Calculated properties

- In2LiRu in Fm-3m, cubic: r²SCAN mean atomic volume 17 Å³/atom; vs observed: volume 16.69 Å³/atom (diffraction)
- NaSbSr in P-62m, hexagonal: r²SCAN mean atomic volume 32 Å³/atom
- Mg2N3Nb in Cm, monoclinic: r²SCAN mean atomic volume 11 Å³/atom
- Br3INb2O2 in P1, triclinic: r²SCAN+D4 mean atomic volume 25 Å³/atom
- ordered Mg0.5Hg0.5Pd in P4/mmm, tetragonal: r²SCAN mean atomic volume 17 Å³/atom
- CaCd2Mg2 in P4/mbm, tetragonal: r²SCAN mean atomic volume 24 Å³/atom
- α-Li2O: GGA-PBEsol mean atomic volume 8 Å³/atom; vs observed: volume 8.23 Å³/atom (diffraction)
- AlBr4Cl4P in F-43m, cubic: r²SCAN+D4 mean atomic volume 33 Å³/atom
- O2Y2Zn in I4/mmm, tetragonal: r²SCAN mean atomic volume 18 Å³/atom
- CrSeI in F-43m: r²SCAN+rVV10 mean atomic volume 27 Å³/atom
- Br2CSc2 in R-3m, rhombohedral: r²SCAN+rVV10 mean atomic volume 20 Å³/atom
- AuH2P in P41, tetragonal: r²SCAN+rVV10 mean atomic volume 15 Å³/atom
- Cs2F5La in I-4m2, tetragonal: r²SCAN mean atomic volume 26 Å³/atom
- COs2PdRe4 in P-6m2, hexagonal: r²SCAN mean atomic volume 13 Å³/atom
- Y3NiIn3Ga2 in P-62m: r²SCAN mean atomic volume 22 Å³/atom
- Li3S4Ta in C2, monoclinic: r²SCAN mean atomic volume 17 Å³/atom
- AgNa2Se4V in Pc, monoclinic: r²SCAN+rVV10 mean atomic volume 25 Å³/atom
- LiCo2As2 in I4/mmm: r²SCAN mean atomic volume 15 Å³/atom
- AgCs6Pb8 in R-3, rhombohedral: r²SCAN+rVV10 mean atomic volume 47 Å³/atom
- BrClCs2O4 in I-42m, tetragonal: r²SCAN mean atomic volume 27 Å³/atom
- Cl3InZn in R3m, rhombohedral: r²SCAN mean atomic volume 24 Å³/atom
- Ag2NbO6Ta in R3, rhombohedral: r²SCAN mean atomic volume 12 Å³/atom
- AgBiLi6O6 in R-3m, rhombohedral: r²SCAN mean atomic volume 10 Å³/atom
- AgS2Y in I41md, tetragonal: HSE mean atomic volume 22 Å³/atom
- Au2KNaTe2 in Ibam, orthorhombic: vdW-DF3-opt2 mean atomic volume 33 Å³/atom
- Nb2O10Sr3Ti in Cmcm, orthorhombic: GGA-PBEsol mean atomic volume 13 Å³/atom
- CaLi2O4Si in Pc, monoclinic: GGA-PBEsol mean atomic volume 12 Å³/atom; vs observed: CaLi2O4Si (I-42m): volume 10.33 Å³/atom (diffraction)
- In3Th5 in I4/mcm, tetragonal: r²SCAN mean atomic volume 31 Å³/atom
- K2Zn(TeO3)2 in R-3m: r²SCAN mean atomic volume 17 Å³/atom
- mullite-type Bi2Ga4O9: r²SCAN mean atomic volume 13 Å³/atom; vs observed: volume 12.96 Å³/atom (diffraction)
- BiCSc3 in Pm-3m, cubic: r²SCAN mean atomic volume 19 Å³/atom
- Cl4Cs2Sr in I-42d, tetragonal: r²SCAN+rVV10 mean atomic volume 32 Å³/atom